Simulation summary

B82-Zr2Al in P63/mmc by DFT-PBEsol -> lattice parameter a 4.856 angstrom, c 5.853 angstrom, calculated density 5.819 g/cm3, ⟨dNN⟩ 2.845 angstrom, minimum interatomic distance 2.804 angstrom; vs experiment: a = 4.894, c = 5.928 Å (Ni2In type); Zr2Al (phase not stated): density = 5.654 g/cm³ (X-ray density)
Zn4SO3 in P3m1 by DFT-PBE (remark: doubtful: it includes the strain energy of another functional's geometry) -> mixing energy relative to ZnO and ZnS in the P63mc structure 96.88 meV per atom
diamond-cubic Ge, B_Ge, 1/54 substitution by DFT-PBE -> lattice parameter a 5.723 angstrom, avg. dopant–NN distance (4 neighbors) 2.181 angstrom, lattice volume change on a per-atom basis -2.362 %
wurtzite CuCl in P63mc, (10-10) surface, 12.9 Å film by DFT-PBEsol -> surface energy -0.10 J/m2
Ga3P2As in I-4m2, neutral V_Ga (next to 4 P), relative to the pure elements, supercell of 30 atoms by DFT-PBEsol (remark: doubtful: it includes the strain energy of another functional's geometry) -> E_form 3.82 eV
In3Ga2P3As2 in R3m by r²SCAN+D3(BJ) -> direction-averaged hole mass mh (harmonic mean) 0.161 m_e
Cu2GaAlO4 in P-3m1, (11-20) surface, 7.3 Å film by DFT-HSE06 -> theoretical band gap 2.37 eV; vs experiment: bulk CuAl0.5Ga0.5O2 (alloy, R-3m): band gap = 2.84 eV (optical absorption)
GaAl3N3P (11-20) in P3m1, 6.6 Å thick film by DFT-PBEsol (remark: doubtful: it includes the strain energy of another functional's geometry) -> surface energy 1.05 J/m2
GaS, Si_Ga in a sheet, 1/18 substitution by DFT-PBEsol (remark: doubtful) -> electron work function 3.96 eV
Hf3S4Se2 in Cm by PBE+D3(BJ) -> volume 22.5 Å3/atom
In2AlGaAs3Sb in Pm by DFT (LDA) -> incompressibility 61 GPa
MgGePb2N4 in I-4, neutral Pb vacancy (site 1 of 2), 32-atom cell, from the pure elements by DFT-PBE (remark: doubtful: it includes the strain energy of another functional's geometry) -> E_form 0.82 eV
BiSb5Te9 in Cm, nanosheet, 2-layer-thick film by DFT (LDA) -> direction-averaged hole mass mh (harmonic mean) 0.328 m_e
InGaC3N6 in R3c by DFT-r2SCAN (remark: doubtful: it includes the strain energy of another functional's geometry) -> mixing energy relative to Ga2C3N6 and In2C3N6 in the R-3c structure 7.292 meV per atom
WTeSe in C2/m, nanosheet, thickness 1 layer by rev-vdW-DF2 -> ionisation energy 4.87 eV
Ga2TeSe in R3m, nanosheet, thickness 1 layer by r²SCAN+D3(BJ) (remark: doubtful) -> electron affinity 3.64 eV
CoSb2Te4 in R-3m, nanosheet, 2-layer-thick film by optB88-vdW -> total magnetic moment per atom 0.15 μB per atom
rutile-type IrO2 by DFT-PBE -> calculated density 11.32 g/cm3, c 3.189 angstrom, mean Ir–neighbor distance (6 nearest neighbors) 2.003 angstrom; vs experiment: density = 11.72 g/cm³ (tetragonal), a = 4.499, c = 3.146 Å (rutile)
NiO8ICl in R3, nanosheet, thickness 1 layer by r²SCAN+rVV10 -> total magnetic moment per atom 0.18 μB per atom
HfSSe in P2/m, nanosheet, thickness 1 layer by rev-vdW-DF2 -> ionisation energy 5.91 eV
HfZr2N3 in P-3m1, (10-10) surface, 5.6 Å film by DFT-r2SCAN -> mean density of states in a window of roughly ±0.2 eV centred on EF 0.397 states/eV per atom
LiOsO3 (11-20) in R-3c, 5.1 Å thick film by DFT-PBEsol -> electron work function 5.08 eV
Sn3H, sheet, with F for the outermost H by DFT-PBE (remark: doubtful: the k-points may have missed a band edge, or a crossing of bands) -> ionisation energy 6.86 eV
rhombohedral Bi2Se3, nanosheet, 2-layer-thick film by PBE+D3(BJ) -> electron affinity 5.08 eV
Al2InGaO6 in R3, Mo_Al (site 2 of 2), 1/8 substitution by DFT-r2SCAN -> lattice parameter a 5.042 angstrom, c 13.54 angstrom, avg. dopant–NN distance (6 neighbors) 2.096 angstrom, lattice volume change on a per-atom basis 2.872 %
β-Nb2N by DFT-PBE -> mean density of states in a window of roughly ±0.4 eV centred on EF 0.411 states/eV per atom
SnGe3Se4 in Pm-3m by rev-vdW-DF2 -> volume 23.7 Å3/atom
Zr2S3Se in P3m1, neutral V_S (site 3 of 3), supercell size: 54 atoms by PBE+D3(BJ) -> average outward displacement of the defect's nearest neighbors 0.281 angstrom, maximum atomic displacement in the host lattice 0.283 angstrom
Ru2Cl3Br3 in Amm2, neutral V_Cl (site 1 of 2), supercell size: 32 atoms by rVV10 -> average outward displacement of the defect's nearest neighbors 0.079 angstrom, maximum atomic displacement in the host lattice 0.167 angstrom
W4Mo in Fmmm by DFT-PBE -> mean density of states in a window of roughly ±0.2 eV centred on EF 0.468 states/eV per atom
InBi, (100) thin film, around 10 angstroms thick, outermost bismuth swapped out for phosphorus by DFT-PBE -> electron work function 4.33 eV
Ti2HfCN2 in Immm by MACE-MPA-0 (machine-learned potential) -> formation energy from the elements -1.52 eV per atom